Simulation summary

HSE06 gives monoclinic Ga$_{2}$TaSbO$_{8}$ (space group P2/c) a calculated E$_{g}$ (direct) of 4.18 eV and a calculated band gap with SOC of 4.18 eV.
HSE06 predicts that monoclinic NaCdIn$_{2}$(PO$_{4}$)$_{3}$ (space group C2/c) has a calculated E$_{g}$ (direct) of 5.20 eV and a calculated band gap with SOC of 5.18 eV.
HSE06 predicts that TlScO2(OH)2 (space group Pm) has a calculated E$_{g}$ (direct) of 3.31 eV.
HSE06 gives monoclinic ordered Li$_{2}$Hf$_{0.5}$Zr$_{0.5}$O$_{3}$ (space group C2) a calculated E$_{g}$ (direct) of 5.83 eV, a calculated band gap with SOC of 5.79 eV, a density of 5.42 g/cc and a formation energy ΔE$_{cp}$ relative to the most competing phases of 7 meV/atom.
r²SCAN predicts that trigonal Mg$_{2}$GeSe$_{3}$ (space group P-3m1) has a calculated E$_{g}$ (direct) of 1.59 eV.
HSE06 gives Ni2In2O7 (space group Fd-3m) a calculated E$_{g}$ (direct) of 2.55 eV.
r²SCAN+U+rVV10 predicts that monoclinic Ca$_{2}$Ni$_{3}$O$_{8}$ (space group C2/m) has a calculated E$_{g}$ (direct) of 1.43 eV.
r²SCAN gives orthorhombic Al$_{2}$W$_{3}$O$_{12}$ a calculated E$_{g}$ (direct) of 5.09 eV.
r²SCAN predicts that orthorhombic ordered Sr$_{0.5}$Ca$_{0.5}$TiO$_{3}$ (space group Cmcm) has a calculated E$_{g}$ (direct) of 2.50 eV.
r²SCAN gives r-BN (space group R3m) a calculated E$_{g}$ (direct) of 5.34 eV. When BN (hexagonal (h-BN), P63/mmc) is measured, the smallest direct gap is 6.4 eV (film, 300 K, photocurrent spectroscopy).
HSE06 predicts that rhombohedral ScInSe$_{2}$ (space group R3m) has a calculated E$_{g}$ (direct) of 1.75 eV and a calculated band gap with SOC of 0.36 eV.
HSE06 predicts that monoclinic Na$_{2}$Si$_{3}$O$_{7}$ (space group C2/c) has a calculated E$_{g}$ (direct) of 6.82 eV.
r²SCAN+U+rVV10 gives triclinic ZnMo$_{3}$F$_{20}$ (space group P-1) a calculated E$_{g}$ (direct) of 2.43 eV and a calculated band gap with SOC of 2.40 eV.
HSE06 predicts that hexagonal Sr$_{2}$MgCdAs$_{2}$Se (space group P6$_{3}$mc) has a calculated E$_{g}$ (direct) of 1.72 eV and a calculated band gap with SOC of 1.61 eV.
HSE06 gives trigonal Li$_{4}$Cd$_{2}$As$_{2}$S (space group P-3m1) a calculated E$_{g}$ (direct) of 1.62 eV and a calculated band gap with SOC of 1.52 eV.
HSE06 gives triclinic NaGdCd$_{10}$O$_{8}$S$_{4}$ (space group P1) a calculated E$_{g}$ (direct) of 1.60 eV.
r²SCAN+rVV10 gives Nb3I6F (space group Cmce) a calculated E$_{g}$ (direct) of 0.65 eV.
r²SCANh gives rock-salt CdS a calculated E$_{g}$ (direct) of 2.99 eV, a density of 5.94 g/cc and a formation energy ΔE$_{cp}$ relative to the most competing phases of 88 meV/atom. Measurements on CdS (greenockite, hexagonal, P63mc) find a density of 4.82 g/cm³. Measurements on CdS (hexagonal, P63mc) find a band gap of 2.42 eV.
HSE06 predicts that monoclinic ordered Cs$_{0.5}$Rb$_{0.5}$CO$_{2}$ (space group P2$_{1}$/c) has a calculated E$_{g}$ (direct) of 6.02 eV and a calculated band gap with SOC of 5.97 eV.
HSE06 gives orthorhombic MgTa$_{2}$O$_{6}$ (space group Pbcn) a calculated E$_{g}$ (direct) of 5.89 eV. In experiments on MgTa2O6 (P42/mnm), the band gap is 4.28 eV (absorption edge in optical transmission).
HSE06 gives triclinic ordered MgBe$_{3}$Te$_{1.5}$Se$_{2.5}$ (space group P1) a calculated E$_{g}$ (direct) of 3.61 eV.
HSE06 predicts that tetragonal Y$_{2}$ReO$_{6}$ (space group P4$_{2}$/mnm) has a calculated E$_{g}$ (direct) of 1.74 eV.
HSE06 gives tetragonal GeSi$_{2}$P$_{3}$ (space group P4/m) a calculated E$_{g}$ (direct) of 2.05 eV.
HSE06 gives tetragonal Mg$_{3}$Al$_{2}$As$_{4}$ (space group P-42m) a calculated E$_{g}$ (direct) of 0.93 eV.
HSE06 gives triclinic LiHgZn$_{3}$InS$_{6}$ (space group P1) a calculated E$_{g}$ (direct) of 2.62 eV and a calculated band gap with SOC of 2.61 eV.
HSE06 predicts that Nd2Ti3O9 (space group P-3c1) (remark: 4f levels left out) has a calculated E$_{g}$ (direct) of 3.81 eV.
HSE06 gives monoclinic ordered AgGaSe$_{0.5}$S$_{1.5}$ (space group C2) a calculated E$_{g}$ (direct) of 2.03 eV and a calculated band gap with SOC of 2.01 eV.
HSE06 gives AgBi2O6 (space group C2/m) a calculated E$_{g}$ (direct) of 1.09 eV.
HSE06 gives CrVO4-type InPO$_{4}$ a calculated E$_{g}$ (direct) of 4.75 eV and a calculated band gap with SOC of 4.46 eV. Experimentally, it has a band gap of 4.5 eV (orthorhombic).
HSE06 gives orthorhombic BaThO$_{3}$ (space group Pnma) a calculated E$_{g}$ (direct) of 5.54 eV.
HSE06 predicts that monoclinic La$_{8}$Ga$_{15}$SbO$_{36}$ (space group Cm) has a calculated E$_{g}$ (direct) of 2.89 eV, a calculated band gap with SOC of 2.69 eV, a density of 5.87 g/cc and a formation energy ΔE$_{cp}$ relative to the most competing phases of 119 meV/atom.
HSE06 gives monoclinic Ca$_{3}$Cd$_{2}$O$_{5}$ (space group C2/m) a calculated E$_{g}$ (direct) of 3.98 eV.